First-principles data

SevenNet-l3i5 (machine-learned potential) predicts that Pb2GeSiO8 in Cmm2, orthorhombic has a modulus of rigidity (Hill average) of 63.25 GPa, an E_VRH of 163.5 GPa, a VRH Poisson's ratio of 0.293, a longitudinal wave speed cL in a polycrystal of 5.306 km s⁻¹, a polycrystalline shear wave velocity of 2.873 km s⁻¹ and a ΘD (elastic) of 421.5 K.
GGA-PBEsol predicts that α-GeTe in R3m, rhombohedral has a modulus of rigidity (Hill average) of 33.41 GPa, an E_VRH of 80.18 GPa, an elastic stiffness coefficient c11 of 106.6 GPa, an elastic stiffness coefficient c12 of 18.86 GPa and an elastic stiffness coefficient c13 of 26.35 GPa. In the lab, GeTe (R3m) shows a shear modulus of 23.4 GPa (ultrasonic pulse-echo time of flight) and a Young's modulus of 58.5 GPa (rhombohedral, ceramic, 300 K, derived from ultrasonic sound velocities).
SevenNet-0 (machine-learned potential) gives Li2TaSbO6 in R-3 a modulus of rigidity (Hill average) of 89.78 GPa, an E_VRH of 221.2 GPa, an elastic stiffness coefficient c11 of 248.0 GPa, an elastic stiffness coefficient c12 of 58.24 GPa, an elastic stiffness coefficient c13 of 94.87 GPa and an elastic stiffness coefficient c33 of 249.5 GPa.
r2SCAN meta-GGA predicts that K2TaVO6 in Fm-3m, cubic has a modulus of rigidity (Hill average) of 125.4 GPa, an E_VRH of 311.5 GPa, an elastic stiffness coefficient c11 of 378.2 GPa, an elastic stiffness coefficient c12 of 112.5 GPa and an elastic stiffness coefficient c44 of 120.7 GPa.
GGA-PBE gives tetragonal PbTiO3 in P4mm, tetragonal a modulus of rigidity (Hill average) of 38.31 GPa, an E_VRH of 95.83 GPa, an elastic stiffness coefficient c11 of 174.9 GPa, an elastic stiffness coefficient c12 of 80.93 GPa and an elastic stiffness coefficient c13 of 47.33 GPa. As measured, it has a Young's modulus of 81 GPa (298 K), a C11 of 237 GPa (tetragonal), a C12 of 97 GPa (perovskite, 300 K, Brillouin scattering) and a C13 of 77 GPa (single crystal, Brillouin scattering).
MACE-MPA-0 (machine-learned potential) predicts that Ta in Im-3m, cubic has a modulus of rigidity (Hill average) of 34.28 GPa, an E_VRH of 97.35 GPa, an elastic stiffness coefficient c11 of 240.6 GPa, an elastic stiffness coefficient c12 of 183.9 GPa, an elastic stiffness coefficient c44 of 38.96 GPa and a VRH Poisson's ratio of 0.420. Experiment gives it a shear modulus of 69.04 GPa (polycrystal, averaged literature data, extrapolated to 0 K with empirical linear temperature law), a Young's modulus of 185.7 GPa (bcc), a C11 of 267 GPa (bcc), a C12 of 161 GPa (bcc), a C44 of 82 GPa (bcc) and a Poisson's ratio of 0.35 (bcc, soft annealed).
GGA-PBEsol gives wurtzite ZnTe a modulus of rigidity (Hill average) of 23.97 GPa, an E_VRH of 62.11 GPa, an elastic stiffness coefficient c11 of 84.94 GPa, an elastic stiffness coefficient c12 of 37.42 GPa and an elastic stiffness coefficient c13 of 27.36 GPa. In the lab, ZnTe (F-43m) shows a shear modulus of 23.5 GPa. In the lab, ZnTe (zincblende, F-43m) shows a Young's modulus of 64 GPa (isotropic polycrystal average).
SevenNet-0 (machine-learned potential) predicts that MnCo3 in Pm-3m, cubic has a modulus of rigidity (Hill average) of 60.40 GPa, an E_VRH of 153.7 GPa, an elastic stiffness coefficient c11 of 162.9 GPa, an elastic stiffness coefficient c12 of 87.54 GPa, an elastic stiffness coefficient c44 of 82.86 GPa and a VRH Poisson's ratio of 0.273.
DFT-LDA gives AlAsO4 in I-4, tetragonal a modulus of rigidity (Hill average) of 17.11 GPa, an E_VRH of 41.39 GPa, an elastic stiffness coefficient c11 of 53.77 GPa, an elastic stiffness coefficient c12 of -7.94 GPa and an elastic stiffness coefficient c13 of 20.72 GPa.
r2SCAN+rVV10 predicts that ZrGe3O8 in Cmmm, orthorhombic has a modulus of rigidity (Hill average) of 126.2 GPa, an E_VRH of 322.5 GPa, a VRH Poisson's ratio of 0.278, a longitudinal wave speed cL in a polycrystal of 8.287 km s⁻¹ and a polycrystalline shear wave velocity of 4.599 km s⁻¹.
PET-OMAD-S (machine-learned potential) predicts that Al2NP in Cm, monoclinic has a modulus of rigidity (Hill average) of 59.58 GPa and an E_VRH of 151.7 GPa.
PET-OMat-S (machine-learned potential) gives Ag2PdSn in Pmmn, orthorhombic a modulus of rigidity (Hill average) of 20.85 GPa and an E_VRH of 58.20 GPa.